Calculated properties

MoNb2K2O9 (Cm, No. 8) | DFT-r2SCAN | crystal density 4.44 g/cc | cohesion energy 5.83 eV/atom
NiCuBr4 (Pc, No. 7) | a study of an altermagnet's splitting in HSE06 (with r2SCAN+U+rVV10's k-mesh correction) | mean altermagnetic spin-splitting energy calculated with the HSE06 hybrid functional 0.046 eV
Sc2NaO2N (P-3m1, No. 164) | DFT-r2SCAN | formation energy -2.80 eV/atom
SrPd2As2 (I4/mmm) | DFT-PBEsol | logarithmic average phonon frequency ω_log 7.7 meV | intrinsic London penetration depth 52 nm | clean-limit coherence length 341 nm | superconducting gap variation over the Fermi surface 76 % | λ_ep⟨(ħω)²⟩ 92 meV²
NaPt (P63/mmc) | DFT-HSE06 | calculated E_g 0.00 eV
Sc3BN (Cmcm, No. 63) | DFT-r2SCAN | calculated E_g 0.00 eV
AgBaAs (P63/mmc, No. 194) | DD-RSH-CAM with spin-orbit coupling | calculated E_g^dir − E_g (DD-RSH-CAM) 0.02 eV
TiK3Cl2F4 (I-4m2, No. 119) | r2SCAN+U | formation energy -2.95 eV/atom
Au7MgSb (Amm2, No. 38) | r2SCAN+rVV10 | formation energy -0.12 eV/atom
Zr2SrBaO6 (Fm-3m, No. 225) | DFT-HSE06 | calculated minimum direct band gap 4.77 eV
Mg4SiN4 (P-43m, No. 215) | DFT-r2SCAN | bulk modulus K 146 GPa
γ-MnS (P63mc) | r2SCAN+rVV10 | volume 21.1 A^3/atom [experimental value: MnS (F-43m): volume 21.95 Å³/atom (diffraction)]
CaRuGe4 (I4/mcm) | DFT-r2SCAN | formation energy -0.30 eV/atom
Mn2Mo3O9F4 (P1) | r2SCAN+U | net magnetization 0.00 μB per atom
Ni2InOF5 (I41md) | r2SCAN+U | formation energy -2.25 eV/atom
Eu2SO4F2 (C2/c, No. 15) | r2SCAN+rVV10 | formation energy -3.00 eV/atom
MoTeS (F-43m, No. 216) | r2SCAN+D4 | formation energy -0.61 eV/atom
Eu2CaH6 (P-62m, No. 189) | DFT-r2SCAN | formation energy -0.68 eV/atom
Mn2Ga (P4/nmm) | DFT-r2SCAN | calculated E_g 0.00 eV [experimental value: Mn2Ga (tetragonal DO22, I4/mmm): band gap 0 eV (a metal, no gap)]
CuHgSCl (P2/m) | DFT-r2SCAN | crystal density 6.25 g/cc | energy relative to the most stable decomposition products 3 meV per atom | cohesion energy 2.65 eV/atom [experimental value: CuHgSCl (orthorhombic): density 6.16 g/cm³ (295 K, calculated from X-ray cell)]
NiWN2 (P63/mmc) | DFT-r2SCAN | shear modulus μ 163.3 GPa | modulus of elasticity 415 GPa
InCo2LiS4 (P-3m1, No. 164) | r2SCAN+rVV10 | formation energy -0.75 eV/atom
cinnabar (HgS) (P3121) | HSE06+D3 | formation energy -0.25 eV/atom [experimental value: formation enthalpy -58.2 kJ/mol (298 K, red form)]
Ba2LiNaF6 (Fm-3m, No. 225) | DFT-r2SCAN | net magnetization 0.00 μB per atom